Computed values

GeHfMn (Pnma, orthorhombic)
functional: r2SCAN
B0: 129 GPa

Zr4InC3 (P63/mmc), (0001) surface
functional: r2SCAN
surface energy σ: 1.75 J m⁻²

Bi3Pt2(10-10) surface (P63/mmc, hexagonal)
functional: r2SCAN
surface energy σ: 0.51 J m⁻²

CrO2 (Pnma, orthorhombic)
functional: r2SCAN+U
cell volume per atom: 10.4 Å³ per atom
experimental value: CrO2 (P42/mnm): volume = 9.50 Å³/atom (diffraction)

Fe2Ga3Mn4 (C2/m, monoclinic)
functional: r2SCAN
formation enthalpy: -0.14 eV per atom

Mg5O6Zn (C2/m, monoclinic)
functional: r2SCAN
B0: 171 GPa

zinc-blende BeTe
functional: r2SCAN
volumetric mass density: 5.01 g cm⁻³
energy above the convex hull of competing phases: -465 meV/atom
E_coh per atom: 3.50 eV per atom
experimental value: density = 5.09 g/cm³, cohesive energy = 661 kJ/mol (heats of formation)

pyrochlore Lu2O7Sn2, gap: G0W0, wavelength: 589, thickness: 500
functional: G0W0 from r2SCAN
calculated G0W0 band gap used for the scissor correction of the spectrum: 5.00 eV